Simulation summary

Compound & Space group & System & Theory & Remark & Calculated electronic band gap [eV] & experiment \\
\hline
rhombohedral CdHgSeTe & R3m & +1% biaxial strain parallel to (0001) & HSE06+D3(BJ) & - & 0.30 & - \\
rhombohedral Li2TaNbO6 & R3 & ordered R3 structure with 70% unlike-atom pairs & DFT (LDA) & - & 3.48 & - \\
monoclinic Sn4Ge2Se3Te3 & P2/m & P = 4 GPa & PBEsol0 & - & 0.00 & - \\
CuPt-ordered In0.5Ga0.5P & R3m & -1.5% biaxial strain parallel to (0001) & HSE06@PBE & - & 1.56 & unstrained In0.5Ga0.5P (CuPt-ordered, R3m): band gap 1.85 eV (298 K, ordered alloy, smallest gap observed) \\
cubic HfSiO4 & F-43m & -1% biaxial strain parallel to (111) & HSE06@PBE & - & 6.35 & unstrained HfSiO4 (amorphous): band gap 6.0 eV \\
WO3 & P4/nmm & +3% uniaxial strain along [110], other dimensions held & GW (G₀W₀@PBE) & - & 0.98 & unstrained WO3 (P21/c): band gap 2.7 eV (indirect) \\
cubic Ba2ZrSnO6 & Fm-3m & P = 8 GPa & HSE06@PBE & - & 6.56 & BaZr0.5Sn0.5O3 (alloy, Pm-3m) at ambient pressure: band gap 4.2 eV (UV-vis diffuse reflectance at room temperature) \\
rhombohedral Ni3Cu3Sn2 & R3m & P = 10 GPa & DFT-PBE & - & 0.00 & - \\
monoclinic B3N2P & C2/m & - & rev-vdW-DF2 & - & 0.19 & - \\
CuSnO2 & - & ultrathin sheet & r2SCAN+D3(BJ) & - & 0.00 & - \\
W2MoO9 & Cmmm & +1.5% biaxial strain in the (001) plane & DFT-PBE & - & 0.26 & - \\
Pb2SnSe2Te & P3m1 & at 1.5 GPa & DFT-PBEsol & doubtful: the gap is so narrow that the bands may be crossed or inverted & 0.11 & - \\
rhombohedral SrAl2HfO6 & R32 & - & DFT (LDA) & - & 3.56 & - \\
elpasolite Cs2LiLaCl6 & - & - & GW (G₀W₀@PBE) & doubtful: the result may have an error that comes from the set-up or the analysis & 10.34 & - \\
monoclinic Cd2Sn2AsP3 & Cm & - & DFT-PBE & - & 0.00 & - \\
orthorhombic ordered Sn0.5Si0.5O2 & Pmn21 & +1% equibiaxial strain in (001), other strain components zero & vdW-DF-C09 & - & 1.40 & - \\
W3MoSe2Te6 & Pm & +1% biaxial strain in the (001) plane & DFT-r2SCAN & - & 0.00 & - \\
ScInGa2O6 & R3 & -1.5% biaxial strain in the (0001) plane & GLLB-SC & - & 5.18 & - \\
tetragonal ZnI2 & P42/nmc & - & DFT-HSE06 & - & 3.47 & ZnI2 (I41/acd): band gap 4.75 eV \\
monoclinic InGa3AlN5 & Cm & - & HSE06@PBE & - & 2.39 & - \\
tetragonal ordered Ge0.5Si2.5N4 & I-4 & - & DFT-PBE & - & 3.69 & - \\
SiO2 & Fd-3m & - & optB88-vdW & - & 6.18 & SiO2 (amorphous, fused silica): band gap 9.0 eV (298 K) \\
Cu2InAlO4 & P-3m1 & -0.8% biaxial strain in the (0001) plane & HSE03 & - & 1.79 & - \\
rutile SnO2 & - & - & DFT-PBE & - & 1.08 & band gap 3.6 eV (n-type) \\
TlBiO3 & Pm-3m & - & DFT (LDA) & - & 0.00 & - \\
3R-WS2 & R3m & -4.5% equibiaxial strain in (0001), other strain components zero & PBE+D3(BJ) & - & 0.89 & unstrained WS2 (3R, R3m): optical gap 2.07 eV \\
tetragonal Ba3ZrTi2O9 & P4/mmm & +3% shear, axes [110] and [001] & DFT-HSE06 & - & 3.17 & - \\
reidite (ZrSiO4) & I41/a & +2% biaxial strain parallel to (100) & PBE0@PBE & - & 7.01 & unstrained ZrSiO4 (I41/amd): band gap 7.1 eV (estimate from synchrotron-excited luminescence spectra) \\
tetragonal MgLaLuSe4 & I4mm & - & HSE06@PBE & - & 2.12 & - \\
orthorhombic ZrGeSi2O8 & Cmm2 & - & WC & - & 2.42 & - \\
PbTaVS6 & - & ultrathin sheet & DFT-PBEsol & - & 0.50 & - \\
MgCdZnSe3 & P3m1 & on the lattice of MgCdZnS3 & MS2 & - & 1.75 & - \\